Computed values

We ran HSE06 on Ba3In2TeO9 (P-3m1) and found that its calculated direct gap Eg^dir is 1.83 eV, its calculated E_gap with SO coupling is 1.77 eV and its calculated direct gap Eg,dir with spin-orbit coupling included is 1.80 eV.

When BaHgSnS4 (Pnn2) is calculated with HSE06, the calculated direct gap Eg^dir is 2.98 eV, the calculated E_gap with SO coupling is 2.96 eV and the calculated direct gap Eg,dir with spin-orbit coupling included is 2.96 eV. Experiment gives BaHgSnS4 (Ama2) a band gap of 2.77 eV (powder).